DFT results

## ZnBeSe2 in Pmn21, conduction-band electrons
HSE06 + SOC results
maximum power factor per unit relaxation time (PF/τ) for Seebeck magnitudes ≥ 100 μV/K at room temperature: 22 ×10¹⁰ W/(m K² s)

## K2NaRhF6 in Fm-3m
r2SCAN results
remark: has imaginary modes
wavenumber of the most imaginary phonon mode: -48 cm-1
highest phonon frequency ω_max: 597 cm-1
highest LO phonon frequency at Γ: 597 cm-1

## BaTiSiO5 in C2/c
r2SCAN results
remark: has imaginary modes
ion-clamped dielectric constant: 4.32
refraction index: 2.08
Δn: 0.239
below-bandgap Fresnel reflectance: 0.123
electronic polarisability: 13.1 Å³ per formula unit
frequency of the highest polar LO mode: 955 cm-1

## K3NaFeCl6 in C2/c
r2SCAN+U+rVV10 and HSE06 results
static dielectric constant: 6

## BaCu2S2 in Pnma
r2SCAN results
cell volume per atom: 19 Å3/atom
measured: volume 19.67 Å³/atom (diffraction)

## Cu3AsSeS3 in Cm
r2SCAN results
average on-site force constant of Cu: 70 N/m
average on-site force constant of As: 187 N/m
average on-site force constant of Se: 125 N/m
average on-site force constant of S: 131 N/m

## Ag2Al2TeSe3 in C2, conduction-band electrons
r2SCAN + SOC results
thermoelectric power (TEP) at 600 K with doping of 1e+18 per cubic centimetre: -354 μV/K
thermoelectric power (TEP) at 600 K with doping of 1e+19 per cubic centimetre: -171 μV/K
thermoelectric power (TEP) at 600 K with doping of 1e+20 per cubic centimetre: -54 μV/K

## PuBi in Fm-3m
r2SCAN+rVV10 results
formation energy from the elements: -0.7 eV per atom
measured: formation enthalpy -117 kJ/mol (298 K)

## La2Hf2O5Se2 in I4/mmm, at 300 K
r2SCAN results
lattice contribution to the thermal conductivity parallel to a: 10 W/m·K
κ_lat (b axis): 10 W/m·K
κ_lat (c axis): 3.4 W/m·K

## LBO (LiB3O5), absolute temperature 300 K
r2SCAN results
lattice contribution to the thermal conductivity parallel to a: 4.9 W/m·K
κ_lat (b axis): 5.2 W/m·K
κ_lat (c axis): 6.9 W/m·K
measured: thermal conductivity 3.5 W/(m K) (single crystal, direction-dependent)

## Cs2Pt3Se4 in Fmmm
HSE06 results
ion-clamped dielectric constant: 6.15
refraction index: 2.48
Δn: 0.496
below-bandgap Fresnel reflectance: 0.181
electronic polarisability: 38.7 Å³ per formula unit

## double perovskite Ba2InSbO6, holes in the valence band
r2SCAN + SOC results
maximum PF/τ at room temperature: 32 ×10¹⁰ W/(m K² s)
maximum PF/τ at 600 K: 54 ×10¹⁰ W/(m K² s)
maximum PF/τ at 900 K: 62 ×10¹⁰ W/(m K² s)